WC predicts that C2TaV2 in #15 has a DOS near E_F (about ±0.2 eV) of 0.556 states/eV per atom. r2SCAN meta-GGA predicts that BFe in #141 (10 GPa) has a DOS near E_F (about ±0.2 eV) of 0.473 states/eV per atom, a spin polarization ratio near the Fermi energy of -17.52 % and a largest single-site spin moment (m_max) of 2.121 μB. Measurements on BFe (Pnma) at ambient pressure find an ordered moment of 1.1 μB (for Fe, 4 K, magnetisation).